DFT-r2SCAN gives FeSi-type GeRu (-2% uniaxial strain along [001]) a volume per atom of 14.2 Å³/atom.

DFT-PBEsol predicts that hexagonal AgAuCs<sub>2</sub>Te<sub>2</sub> (P-6m2) (+1% uniaxial strain along [0001]) has a volume per atom of 36.0 Å³/atom.

r²SCAN+rVV10+SOC predicts that monoclinic Ge<sub>2</sub>InO<sub>7</sub>Y (C2) has a volume per atom of 13.3 Å³/atom.

HISS predicts that cubic InNZr<sub>3</sub> (Pm-3m) has a volume per atom of 18.1 Å³/atom.

DFT-r2SCAN gives trigonal C<sub>3</sub>SiTiV (P3m1) a volume per atom of 11.6 Å³/atom.

Experiment gives GaSe (P63/mmc) a volume of 24.13 Å³/atom (diffraction). PET-MAD-S 1.6 (machine-learned potential) gives cubic gallium selenide (Fm-3m) a volume per atom of 20.4 Å³/atom.

DFT-PBEsol predicts that CaTaO3 (Imma) has a volume per atom of 12.2 Å³/atom.

SevenNet-l3i5+D3(BJ) (machine-learned potential) gives tetragonal Ba<sub>2</sub>FO<sub>3</sub>Y (P4/nmm) a volume per atom of 19.0 Å³/atom.

DFT-r2SCAN gives Mo3Ge4Si2 (C222) a volume per atom of 14.4 Å³/atom.

Experimentally, CdO (Fm-3m) has a volume of 12.95 Å³/atom (diffraction). DFT-HSE06 predicts that CdO (R3m) has a volume per atom of 16.3 Å³/atom.

DFT-r2SCAN predicts that rhombohedral Ba<sub>2</sub>CoGa (R3m) has a volume per atom of 35.6 Å³/atom.

DFT-r2SCAN predicts that Zn4SSeTe2 (Cm) (+1.5% uniaxial strain along [010]) has a volume per atom of 24.9 Å³/atom.

optB86b-vdW gives IrAg7 (Fm-3m) a volume per atom of 16.6 Å³/atom.

TPSS gives monoclinic Ag<sub>2</sub>B<sub>2</sub>S<sub>3</sub>Se (C2) a volume per atom of 16.7 Å³/atom.

PET-MAD-S 1.6 (machine-learned potential) gives orthorhombic BPt<sub>2</sub>Zn (Imma) a volume per atom of 14.3 Å³/atom.

HISS gives TiPtAg (P4/nmm) a volume per atom of 16.2 Å³/atom.

PET-MAD-S 1.6 (machine-learned potential) predicts that tetragonal Ag<sub>5</sub>Al (P4/mmm) (at 6 GPa) has a volume per atom of 16.0 Å³/atom.

DFT-HSE06 gives tetragonal Al<sub>4</sub>MoNbRh<sub>2</sub> (P-4m2) a volume per atom of 14.9 Å³/atom.

WC predicts that NiCu2Al (I4/mmm) has a volume per atom of 11.7 Å³/atom.

TM predicts that ScGa2AlN4 (P2/m) has a volume per atom of 9.7 Å³/atom.

PET-OMat-S (machine-learned potential) gives hexagonal CuSnZr (P6<sub>3</sub>mc) a volume per atom of 19.0 Å³/atom.

DFT-PBEsol predicts that YScIn2N4 (P2/m) (-1.2% biaxial strain in the (001) plane) has a volume per atom of 12.4 Å³/atom.

DFT-r2SCAN gives Mg2HfTiO6 (R3) a volume per atom of 10.8 Å³/atom.

DFT-PBEsol predicts that Fe2P-type GePt<sub>2</sub> (P-62m) has a volume per atom of 15.2 Å³/atom.

HSEsol gives monoclinic Pd<sub>2</sub>Sn<sub>2</sub>Sr (C2/m) a volume per atom of 23.2 Å³/atom.

r²SCAN+rVV10 predicts that trigonal HfMoS<sub>3</sub>Te (P3m1) (at 4 GPa) has a volume per atom of 19.9 Å³/atom.

PET-OMAD-S (machine-learned potential) gives InAlPAs (P-4m2) a volume per atom of 24.1 Å³/atom.

TM gives tetragonal AgInO<sub>4</sub>Zn<sub>2</sub> (I-42m) a volume per atom of 13.9 Å³/atom.

SOGGA predicts that trigonal MoRu<sub>3</sub>TaTi (P3m1) has a volume per atom of 14.6 Å³/atom.

HSE12s+SOC gives SrYAl4 (F-43m) (+1% biaxial strain in the (110) plane) a volume per atom of 22.1 Å³/atom.

WC predicts that rhombohedral Cd<sub>3</sub>MgS<sub>2</sub>Se<sub>2</sub> (R3m) has a volume per atom of 26.4 Å³/atom.

DFT-r2SCAN gives orthorhombic S<sub>2</sub>SeZn<sub>3</sub> (Cmc2<sub>1</sub>) a volume per atom of 20.6 Å³/atom.